* Ag2S [P2_12_12_1, No. 19]: PBEsol mean atomic volume 17 Å³/atom [experiment: Ag2S (P21/c): volume = 18.90 Å³/atom (diffraction)]
* CuS2C2O6F6 [P-1]: MACE-MPA-0+D3(BJ) (machine-learned potential) mean atomic volume 14 Å³/atom [experiment: volume = 13.02 Å³/atom (diffraction)]
* PbCu2O2 [I41/amd]: MACE-MPA-0 (machine-learned potential) mean atomic volume 15 Å³/atom [experiment: PbCu2O2 (C2/c): volume = 15.08 Å³/atom (diffraction)]
* RaCa2Sb2 [P-3m1, No. 164]: HSE06 mean atomic volume 41 Å³/atom
* Ca4Al2N [I4_1/amd, No. 141]: r2SCAN+D3(BJ)-ATM mean atomic volume 24 Å³/atom
* Al3Ga3N5P [P1, No. 1]: PBEsol mean atomic volume 12 Å³/atom
* AgPd3Au2Sn8 [Pm]: PET-MAD-S 1.6 (machine-learned potential) mean atomic volume 22 Å³/atom
* L12 Pu3Ga: PBEsol (remark: not the ground state) mean atomic volume 22 Å³/atom